Simulation summary

MgPo (F-43m) by G₀W₀@r2SCAN => onset energy of fast electron-initiated impact ionization (G0W0) 7.05 eV, one-shot GW band gap adopted for the impact-ionization rate calculation 2.51 eV, G0W0 onset of fast hole-initiated impact ionisation 11.8 eV, G0W0 electron lifetime at 15 eV above the CBM 0.53 fs
thortveitite-type lutetium disilicate by HSE06 => volume 13 A^3/atom; vs measured: volume = 12.51 Å³/atom (293 K, diffraction)
ordered ZnSe0.8S0.2 (P3m1) by r2SCAN+rVV10 => volume 22 A^3/atom
ZrSi2O6 (C2/c) by an optimally tuned hybrid (PBE-based, with a spin-orbit correction) => calculated band gap indirectness (E_dir − E_g) from the optimally tuned hybrid 0.10 eV
Tl2BaSnTe4 (I-42m) by MPB, on r2SCAN with the gap of HSE06 (remark: the shortest wavelength that was tried) => shortest wavelength with anomalous dispersion in a waveguide 1317 nm
(100)-oriented In5Se8 surface (F-43m) by r2SCAN+rVV10 => E_vac − E_VBM 5.9 eV
antifluorite dimagnesium silicide, temperature: 300 by HSE06 => κ_ph at 300 K along the most thermally conductive direction, from the BTE at the HSE06 level 11.63 W/(m·K), average isotopically pure lattice thermal conductivity at 300 K (BTE, HSE06) 12.48 W/(m·K), 4ph share of the total scattering rate of heat-carrying phonons at 300 K (HSE06 phonon BTE) 7.9 %, MFP below which phonons contribute 50% of κ_lat at 300 K (HSE06, BTE) 26.4 nm, lattice thermal conductivity κ_a at 300 K (Boltzmann transport, HSE06 hybrid functional) 11.63 W/(m·K), κ_ph,b (300 K, HSE06 BTE) 11.63 W/(m·K); vs measured: thermal conductivity = 7.9 W/(m K) (antifluorite, lattice part)
alpha-ZnP2 (P43212) by r2SCAN+rVV10 => magnetic moment per atom 0.0 Bohr magnetons per atom